First-principles data

| crystal | space group | case | theory | result | experiment |
|---|---|---|---|---|---|
| PtSiV | P6_3/mmc | (0001) plane strained biaxially by +1.5%, remaining dimensions unchanged | rSCAN | net spin moment 0.81 μ_B/atom | - |
| Pb2SnTiO6 | P4/mmm | at 3 GPa | GLLB-SC | computed minimum direct band gap 3.384 eV | - |
| GePd2 | Pnma | - | r2SCAN | electronic density of states near the Fermi level (within about 0.4 eV) 0.209 states/eV per atom | - |
| ordered Mg0.25Zn0.75Se | P3m1 | - | SevenNet-l3i5 (machine-learned potential) | average volume per atom 24.5 A^3/atom | - |
| Mg2STe | R3m | - | PET-OMat-S (machine-learned potential) | bulk elastic modulus 42 GPa | - |
| In4AsP3 | Pm | - | PET-OMAD-S (machine-learned potential) | average volume per atom 26.1 A^3/atom | - |
| O2Si | I4/mmm | pressurized to 9 GPa | rigid-ion Morse (force field) | average volume per atom 16.5 A^3/atom | O2Si (P3221) at ambient pressure: volume = 13.03 Å³/atom (diffraction) |
| Lu2Ni12P7 | P-6 | (0001) biaxial strain, ε = +3% | PET-OMAD-S (machine-learned potential) | strain-induced change in total energy 16.08 meV per atom; ⟨σ∥⟩ (tension positive) 6.757 GPa | - |